Compound  Space group  Case  Functional  Remark  Result  measured
AgNS2  Imm2  -  optB88-vdW  -  DOS within ~0.2 eV of EF 0.425 states/eV per atom; mean Fermi velocity ⟨vF⟩ 4.508 10⁵ m/s  -
BaAl4  I4/mmm  at 4 GPa  DFT (PBEsol)  -  DOS within ~0.2 eV of EF 0.256 states/eV per atom  -
TiHfCN  P4/mmm  -  revPBE  -  DOS within ~0.2 eV of EF 0.299 states/eV per atom; mean Fermi velocity ⟨vF⟩ 6.616 10⁵ m/s  -
trigonal cadmium germanium nitride (CdGeN₂)  #156  -  RPBE  -  DOS within ~0.2 eV of EF 0.134 states/eV per atom; mean Fermi velocity ⟨vF⟩ 1.773 10⁵ m/s; Voigt–Reuss–Hill shear modulus 37.05 GPa; Young's modulus (Voigt–Reuss–Hill average) 98.62 GPa; elastic stiffness coefficient c11 132.2 GPa; elastic stiffness coefficient c12 73.32 GPa  -
tetragonal La₂TiScO₆  #123  -  revPBE  -  DOS within ~0.2 eV of EF 0.418 states/eV per atom  -
molybdenum (Mo)  -  -  DFT (PBEsol)  -  DOS within ~0.2 eV of EF 0.615 states/eV per atom; mean Fermi velocity ⟨vF⟩ 8.062 10⁵ m/s; free-carrier plasma energy averaged over all directions 8.842 eV; direction-averaged ρλ 5.862 10⁻¹⁶ Ω m²  plasma energy = 5.78 eV (from infrared Drude fit, optical); Mo (Im-3m): product of resistivity and mean free path = 6.2 10⁻¹⁶ Ω m² (film, 295 K, by Fuchs' model, Fuchs-Sondheimer fit of resistivity against thickness)
rhombohedral PbMnAs₂  #160  at a pressure of 4 GPa  DFT (PBEsol)  -  DOS within ~0.2 eV of EF 0.571 states/eV per atom; mean Fermi velocity ⟨vF⟩ 4.163 10⁵ m/s; spin polarization around the Fermi energy -7.23 %; maximum site-projected spin moment 3.252 μB  -
monoclinic ordered Ta₀.₆Nb₀.₄C  #12  -  TPSS  -  DOS within ~0.2 eV of EF 0.327 states/eV per atom  -
trigonal HfTiPtSe₆  #156  -  DFT (PBE)  -  DOS within ~0.2 eV of EF 0.226 states/eV per atom  -
NbWCrN3  P3m1  -  LDA (VWN)  not the ground state; doubtful  DOS within ~0.2 eV of EF 0.612 states/eV per atom  -
tetragonal PdAuPb₄  #97  ε_biax = -1.2% in the (001) plane  r2SCAN meta-GGA  -  DOS within ~0.2 eV of EF 0.415 states/eV per atom; ⟨σ∥⟩ (tension positive) -0.878 GPa  -
NiCuAl  F-43m  -  DFT-LDA  -  DOS within ~0.2 eV of EF 0.511 states/eV per atom; mean Fermi velocity ⟨vF⟩ 7.382 10⁵ m/s  -
TaNbRu2  I4/mmm  -  DFT-LDA  -  DOS within ~0.2 eV of EF 1.099 states/eV per atom; mean Fermi velocity ⟨vF⟩ 4.084 10⁵ m/s  -
rhombohedral Nb₂Zr₃N₅  #166  same cell size and shape as Hf₂Zr₃N₅  r²SCAN+rVV10+SOC  -  DOS within ~0.2 eV of EF 0.390 states/eV per atom  -
Re2Se2STe  -  sheet  DFT (PBE)  -  DOS within ~0.2 eV of EF 0.254 states/eV per atom  -
Fe3CoPt3Ni  P2/m  -  DFT-LDA  -  DOS within ~0.2 eV of EF 0.807 states/eV per atom; spin polarization around the Fermi energy -44.39 %; maximum site-projected spin moment 2.746 μB  -
Ru2CuAl  Pmn21  -  WC  -  DOS within ~0.2 eV of EF 0.855 states/eV per atom  -
CuAuBr2  R-3m  -  r2SCAN meta-GGA  -  DOS within ~0.2 eV of EF 0.245 states/eV per atom; mean Fermi velocity ⟨vF⟩ 2.514 10⁵ m/s  -
GaCrP  P-62m  +0.8% uniaxial strain along [1-100]  RPBE  -  DOS within ~0.2 eV of EF 0.722 states/eV per atom; spin polarization around the Fermi energy -4.13 %; maximum site-projected spin moment 0.813 μB  -
tetragonal ordered W₀.₅Mo₀.₅S₃  #123  at a pressure of 4 GPa  DFT (PBEsol)  doubtful  DOS within ~0.2 eV of EF 0.601 states/eV per atom  -
ordered Ta₀.₅Nb₀.₅S₀.₂₅Se₁.₇₅  -  2D sheet  DFT-LDA  -  DOS within ~0.2 eV of EF 0.591 states/eV per atom  -
trigonal titanium dibromide (TiBr₂)  #164  -  PBE+D3(BJ)  -  DOS within ~0.2 eV of EF 0.773 states/eV per atom; mean Fermi velocity ⟨vF⟩ 2.854 10⁵ m/s; spin polarization around the Fermi energy 18.38 %; maximum site-projected spin moment 0.241 μB  -
trigonal NiAl₂  #164  -2.4% strain applied along the [0001] axis  r2SCAN meta-GGA  -  DOS within ~0.2 eV of EF 0.377 states/eV per atom  -
Pt3Se2Te4  C2/m  C2/m order with 50% unlike pairs  DFT-LDA  -  DOS within ~0.2 eV of EF 0.327 states/eV per atom  -